Computed values

[HSE06+BSE] F₃NS (Pnma): E_B of the lowest-lying direct exciton = 3.373 eV, first bright exciton energy E_X = 3.021 eV, refractive index at 589 nm including excitonic effects = 1.587
[PET-OMAD-S (machine-learned potential)] CGaRe₂ (P6₃/mmc): heat of formation = 0.25 eV/atom
[PBEsol] SiO2 (P6322), -2.4% uniaxial strain along [11-20]: calculated minimum direct band gap = 5.602 eV; vs experiment: unstrained SiO2 (P42/mnm): optical gap 8.75 eV (single crystal, 290 K, optical absorption threshold)
[r2SCAN] AsBa₂F₂PRu₂ (Imma), +4.5% [100]/[001] shear strain: E_strained − E_unstrained = 4.881 meV atom⁻¹, σ_shear = 1.736 GPa
[PBEsol] CoZr4N5 (I4/m) (remark: not the ground state): electronic DOS in a window of about ±0.2 eV centered on the Fermi energy = 0.271 states/eV per atom, spin polarisation in the vicinity of the Fermi level = -9.59 %, largest on-site spin moment = 2.071 Bohr magnetons
[revTPSS] AuSbSn (P4/nmm) (remark: doubtful: it includes the strain energy of another functional's geometry): configurational energy (F4̄3m ordering taken as zero) = 6.141 meV atom⁻¹
[HSE06] Cu4Cd2SnSiS2Se6 (Cm): minimum first-shell distance around Sn = 2.420 Å, longest Sn bond length in the first coordination shell = 2.533 Å
[MS2] Al₄Ga₂P₃Sb₃ (P4̄m2), ordered P4̄m2 structure with 22% unlike-atom pairs: calculated band gap E_g = 0.82 eV
[TASK] Cl₄S₂Sb₄SeTe (Cm): calculated minimum direct band gap = 2.135 eV
[rVV10] SnTe₃ (P4/nmm), relaxed from P21/m: bulk elastic modulus = 43 GPa
[r2SCAN] Ag₃Pt (Pm3̄m), +1.2% [001]/[110] shear strain: nearest-neighbor distance averaged over all atoms = 2.855 Å, minimum first-shell distance around Pt = 2.855 Å, longest Pt bond length in the first coordination shell = 2.880 Å
[PBEsol] NaCaP (F-43m): calculated band gap E_g = 1.83 eV
[PBEsol] MgBe2S3 (Cc): calculated minimum direct band gap = 3.172 eV
[GFN1-xTB (tight binding)] RhRu₇ (Fm3̄m): cell volume per atom = 14.1 Å³/atom
[SG4] Cs2Cu2ZrTe4 (C2) (remark: doubtful: the gap is so narrow that the bands may be crossed or inverted): calculated band gap E_g = 0.03 eV
[HSE06] H₄MgNa₂ (I4/mmm): C33 = 60.11 GPa, C44 = 27.18 GPa, Poisson's ratio (Hill) = 0.195, polycrystalline longitudinal elastic wave velocity v_l = 6.720 km s⁻¹, polycrystalline transverse sound velocity = 4.138 km s⁻¹, elastic-constant Debye temperature T_D = 588.5 K
[PBEsol] AsPZn (P3m1): electronic DOS in a window of about ±0.2 eV centered on the Fermi energy = 0.316 states/eV per atom, Fermi-surface average of v_F = 9.202 10⁵ m/s
[PBEsol] Au3Ge (I4/mcm), at 9 GPa: lattice parameter a = 5.654 Å, cell parameter along the c axis = 8.191 Å, D_calc = 16.83 g/cc, nearest-neighbor distance averaged over all atoms = 2.748 Å, average first-shell bond length around the Au site = 2.896 Å
[r2SCAN] CsScS2 (R-3m): heat of formation = -1.97 eV/atom
[PBEsol] HgTi₂Zr₂ (Cmmm): lowest q = 0 optical phonon frequency ν_opt (minus sign if imaginary) = 62.57 1/cm
[GFN1-xTB (tight binding)] C₅SiTi₄ (R3m) (remark: doubtful: it relaxed to a cell whose proportions differ from the given one's by over 8%): cell volume per atom = 11.0 Å³/atom
[MACE-MPA-0 (machine-learned potential)] Ge₄Nb₄Ta₂TiZr (Pmm2): Hill-averaged shear modulus G_H = 62.08 GPa, aggregate Young's modulus Y (VRH) = 165.3 GPa, Poisson's ratio (Hill) = 0.331, polycrystalline longitudinal elastic wave velocity v_l = 5.179 km s⁻¹, polycrystalline transverse sound velocity = 2.602 km s⁻¹, elastic-constant Debye temperature T_D = 334.3 K
[optB88-vdW] Mo₃S₆Se₂W (Imm2), at 2 gigapascals: m_h* (harmonic average over directions) = 0.714 m0
[HSE06+D3(BJ)] C₃H₅AuFN (P2₁/m) (remark: doubtful): electron band mass = 1.58 m0